DFT results

With B3LYP+D3(BJ), we obtain for magnesium mercury sulfide (MgHg5S6) (Cm) a calculated smallest direct gap of 1.103 eV.
With HSE06@PBE, we obtain for SnC (P63mc) a calculated smallest direct gap of 1.581 eV.
Calculations on Ca3PSb (Pmm2) (-0.75% biaxial strain in the (010) plane) with GW (G₀W₀@PBE) yield a calculated smallest direct gap of 1.043 eV.
With DFT-LDA, we obtain for magnesium mercury zinc sulfide (MgHgZnS3) (P3m1) (-2.4% biaxial strain in the (0001) plane, other dimensions held) a calculated smallest direct gap of 0.948 eV.
With B3LYP, we obtain for cuprite-type argentous oxide (-2.4% biaxial strain in the (001) plane) a calculated smallest direct gap of 1.513 eV. As measured, unstrained Ag2O (Pn-3m) has a band gap of 1.2 eV (approximate value).
With DFT (PBEsol), we obtain for hafnium titanate (Pc) (+1.5% uniaxial strain along [001]) a calculated smallest direct gap of 3.294 eV.
With optB88-vdW, we obtain for Zn3Bi2S2Cl8 (C2/m) (-1.5% biaxial strain in the (001) plane, other dimensions held) a calculated smallest direct gap of 2.687 eV.
Calculations on Ca4Te3Se (Pm-3m) with r2SCAN meta-GGA yield a calculated smallest direct gap of 1.976 eV.
Calculations on yttrium scandium aluminum oxide (YScAl2O6) (P21/c) with DFT (PBE) yield a calculated smallest direct gap of 3.310 eV.
With r2SCAN meta-GGA, we obtain for MgZn3S2Se2 (P3m1) a calculated smallest direct gap of 2.112 eV.
Calculations on CsRbAu2O4 (Amm2) with DFT-LDA (remark: doubtful: it relaxed to a cell whose proportions differ from the given one's by over 8%) yield a calculated smallest direct gap of 1.666 eV.
Calculations on Al2AsSb (P3m1) with GW (G₀W₀@PBE) yield a calculated smallest direct gap of 1.131 eV.
With GW (G₀W₀@PBE), we obtain for half-Heusler ZrPdSn (+1.5% biaxial strain in the (111) plane) a calculated smallest direct gap of 1.464 eV.
With r2SCAN meta-GGA, we obtain for strontium lead titanium oxide (SrPbTi2O6) (P4/mmm) (+2.4% biaxial strain in the (001) plane, other dimensions held) a calculated smallest direct gap of 2.283 eV.
With GW (G₀W₀@LDA), we obtain for cadmium zinc telluride (CdZnTe2) (P3m1) a calculated smallest direct gap of 1.192 eV.
With SCAN, we obtain for beryllium zinc sulfide (BeZn3S4) (P3m1) (+1% biaxial strain in the (11-20) plane) a calculated smallest direct gap of 3.006 eV.
With DFT (PBE), we obtain for Cd4S3Te (Amm2) (+1% biaxial strain in the (010) plane) a calculated smallest direct gap of 0.260 eV.
With DFT (PBEsol), we obtain for Sc2GeSnO7 (Cm) a calculated smallest direct gap of 3.564 eV.
Calculations on Zn8S5Se3 (P3m1) (-2% uniaxial strain along [1-100]) with DFT-LDA yield a calculated smallest direct gap of 1.159 eV.
Calculations on SiO2 (I41/amd) with PBE0@PBE yield a calculated smallest direct gap of 9.322 eV. Experiment gives SiO2 (P42/mnm) an optical gap of 8.75 eV (single crystal, 290 K, optical absorption threshold).
Calculations on LaLuCO (R3m) (+3% uniaxial strain along [0001]) with DFT (PBE) yield a calculated smallest direct gap of 0.490 eV.
Calculations on barium hafnium oxide (Ba2HfO4) (I4/mmm) (-3% uniaxial strain along [001]) with DFT (PBEsol) yield a calculated smallest direct gap of 3.417 eV.
Calculations on BaCaW2O8 (I-4) (-1.5% biaxial strain in the (001) plane) with HSE06@PBE yield a calculated smallest direct gap of 6.138 eV.
With HSE06 hybrid DFT, we obtain for rocksalt germanium monoselenide a calculated smallest direct gap of 0.374 eV. In the lab, GeSe (orthorhombic layered, Pnma) shows a smallest direct gap of 1.21 eV (300 K, photoreflectance).